Simulation summary

* Sr2ZrTiO6 (I4/m): r2SCAN+rVV10 ΔE (vs. P4/mmm phase) -37.95 meV atom⁻¹
* BiSbSe3, 2D sheet: LAK (remark: doubtful) ionisation energy 5.9 eV
* TiGeO4 (Pnc2): rigid-ion Morse (force field) cell volume per atom 10 Å³/atom
* defect chalcopyrite zinc indium telluride: GGA-PBEsol softest optical mode frequency at q = 0 (negative if unstable) 48.36 cm-1
* h-boron nitride, +1% uniaxial strain along [11-20]: GW (G0W0@PBE) computed lowest direct band-gap energy E_dir 5.099 eV [expt.: BN (hexagonal layered, P63/mmc): smallest direct gap 6.36 eV (film, 300 K, photocurrent excitation spectroscopy)]
* wurtzite aluminum arsenide (P6_3mc): r²SCAN B_0 76 GPa [expt.: AlAs (zincblende, F-43m): bulk modulus 74 GPa]
* CaMnCo4O8 (F-43m): PBE+U maximum spin magnetic moment on a single atom 4.520 μB
* ordered Sn0.5Si0.5O2 (P2), +0.75% uniaxial strain along [010]: rigid-ion Morse (force field) cell volume per atom 16 Å³/atom